Computed values

Ca<sub>3</sub>MgO<sub>4</sub> (Cmmm), under uniaxial strain of -1.6% in the [001] direction by r²SCAN => lattice parameter along the a axis 6.623 angstrom, b-axis length 9.371 angstrom, cell length c 3.249 angstrom, density ρ 3.435 g cm⁻³, mean nearest-neighbour (NN) spacing 2.293 angstrom, minimum first-shell coordination distance d<sub>min</sub> of Ca 2.320 angstrom
InGa2BP4 (R3m), +1% biaxial strain in the (0001) plane by r²SCAN => lattice parameter along the a axis 3.819 angstrom, cell length c 37.45 angstrom, density ρ 4.096 g cm⁻³, mean nearest-neighbour (NN) spacing 2.251 angstrom, minimum first-shell coordination distance d<sub>min</sub> of B 1.954 angstrom, longest B–X distance (X = first-shell neighbor) 1.954 angstrom
Ca<sub>4</sub>BiTe<sub>2</sub>Br (I4/mmm), pressurized to 1 GPa by HSE => lattice parameter along the a axis 6.293 angstrom, cell length c 12.74 angstrom, density ρ 4.636 g cm⁻³, mean nearest-neighbour (NN) spacing 3.124 angstrom, minimum first-shell coordination distance d<sub>min</sub> of Br 3.146 angstrom, longest Br–X distance (X = first-shell neighbor) 3.284 angstrom
P<sub>4</sub>Te<sub>3</sub> (R-3m), pressurized to 1.5 GPa by r2SCAN+D3(BJ) => lattice parameter along the a axis 3.793 angstrom, cell length c 36.18 angstrom, density ρ 5.599 g cm⁻³, mean nearest-neighbour (NN) spacing 2.642 angstrom, mean first-shell distance ⟨R⟩ for the P site 2.656 angstrom
Sr<sub>2</sub>Au<sub>3</sub>Ge (R-3m) by r²SCAN => lattice parameter along the a axis 5.870 angstrom, cell length c 13.66 angstrom, density ρ 10.25 g cm⁻³, mean nearest-neighbour (NN) spacing 2.990 angstrom
ordered SrS<sub>0.2</sub>Se<sub>0.8</sub> (I4/mmm) by r²SCAN => lattice parameter along the a axis 4.406 angstrom, cell length c 31.13 angstrom, density ρ 4.319 g cm⁻³, mean nearest-neighbour (NN) spacing 3.085 angstrom, minimum first-shell coordination distance d<sub>min</sub> of S 3.042 angstrom, longest S–X distance (X = first-shell neighbor) 3.116 angstrom
RuGa<sub>2</sub> (Fddd), +0.75% equibiaxial strain in (001) by r²SCAN => lattice parameter along the a axis 4.763 angstrom, b-axis length 8.251 angstrom, cell length c 8.644 angstrom, density ρ 9.406 g cm⁻³, mean nearest-neighbour (NN) spacing 2.554 angstrom, minimum first-shell coordination distance d<sub>min</sub> of Ga 2.554 angstrom; vs observed: RuGa2 (orthorhombic TiSi2 type, Fddd): a = 8.19, c = 8.712 Å (ceramic, powder XRD, on the paper's own axes)
CoMo<sub>3</sub> (Immm), under uniaxial strain of +1% in the [001] direction by r²SCAN => lattice parameter along the a axis 3.129 angstrom, b-axis length 4.327 angstrom, cell length c 8.711 angstrom, density ρ 9.767 g cm⁻³, mean nearest-neighbour (NN) spacing 2.654 angstrom, minimum first-shell coordination distance d<sub>min</sub> of Co 2.670 angstrom
ordered Sc<sub>0.5</sub>Al<sub>0.5</sub>N (P-4m2) by r²SCAN => lattice parameter along the a axis 3.261 angstrom, cell length c 4.662 angstrom, density ρ 3.347 g cm⁻³, mean nearest-neighbour (NN) spacing 1.969 angstrom, minimum first-shell coordination distance d<sub>min</sub> of Sc 2.083 angstrom, longest Sc–X distance (X = first-shell neighbor) 2.083 angstrom
KNaNb<sub>2</sub>O<sub>6</sub> (Pm), -0.75% equibiaxial strain in (001) by r²SCAN => lattice parameter along the a axis 4.020 angstrom, b-axis length 3.911 angstrom, cell length c 8.059 angstrom, density ρ 4.507 g cm⁻³, mean nearest-neighbour (NN) spacing 2.033 angstrom, out-of-plane strain ε<sub>⊥</sub> for the (001) orientation 1.072 %; vs observed: unstrained K0.5Na0.5NbO3 (alloy, monoclinic perovskite): density = 4.54 g/cm³ (ceramic, X-ray density, X-ray diffraction)
SnGe<sub>2</sub>STe<sub>2</sub> (Cm) by GGA-PBEsol => lattice parameter along the a axis 7.157 angstrom, b-axis length 4.131 angstrom, cell length c 10.33 angstrom, density ρ 5.995 g cm⁻³, mean nearest-neighbour (NN) spacing 2.794 angstrom, mean Sn–neighbor distance (3 nearest neighbors) 2.739 angstrom
Cd3Zn2Se2Te3 (Imm2), -2% biaxial strain in the (010) plane by HSE => lattice parameter along the a axis 4.294 angstrom, b-axis length 4.479 angstrom, cell length c 30.57 angstrom, density ρ 5.697 g cm⁻³, mean nearest-neighbour (NN) spacing 2.647 angstrom, minimum first-shell coordination distance d<sub>min</sub> of Te 2.655 angstrom
beta-Ta<sub>2</sub>H by r²SCAN => lattice parameter along the a axis 3.427 angstrom, b-axis length 4.742 angstrom, cell length c 4.763 angstrom, density ρ 15.57 g cm⁻³, mean nearest-neighbour (NN) spacing 1.929 angstrom; vs observed: a = 3.359, c = 3.398 Å (β, pseudo-cubic cell, gamma 90.5 deg, on the paper's own axes)
Mn2FeNi (Pmm2) by r²SCAN => lattice parameter along the a axis 2.452 angstrom, b-axis length 3.892 angstrom, cell length c 4.283 angstrom, density ρ 9.116 g cm⁻³, mean nearest-neighbour (NN) spacing 2.400 angstrom, minimum first-shell coordination distance d<sub>min</sub> of Ni 2.405 angstrom
NaAlSnTeSe3 (P1), at 4 GPa by r²SCAN => lattice parameter along the a axis 6.436 angstrom, b-axis length 6.335 angstrom, cell length c 6.672 angstrom, density ρ 4.700 g cm⁻³, mean nearest-neighbour (NN) spacing 2.489 angstrom, minimum first-shell coordination distance d<sub>min</sub> of Sn 2.512 angstrom
NbAs (I4<sub>1</sub>md) by r²SCAN => lattice parameter along the a axis 3.458 angstrom, cell length c 11.77 angstrom, density ρ 7.922 g cm⁻³, mean nearest-neighbour (NN) spacing 2.624 angstrom, mean Nb–neighbor distance (6 nearest neighbors) 2.628 angstrom; vs observed: a = 3.452, c = 11.673 Å (tetragonal NbAs-type, 300 K, powder XRD), density = 7.93 g/cm³ (tetragonal)